Computed values

calcite-type FeBO₃ (space group R3̄c)
functional: r2SCAN+rVV10
remark: in its own antiferromagnetic order
net spin moment: 0.00 μ_B/atom

zinc-blende CuCl (space group F-43m)
functional: PBE0
static relative permittivity: 6.5
lab value: static permittivity 7.5 (zincblende, clamped)

Cs₂AgSbCl₆ double perovskite
functional: HSE06
atomic volume: 31.5 Å^3/atom
lab value: volume 30.32 Å³/atom (213 K, diffraction)

magnesium silicide (Mg₂Si) (space group Fm3̄m)
functional: optB88-vdW
atomic volume: 21.3 Å^3/atom
lab value: volume 21.34 Å³/atom (diffraction)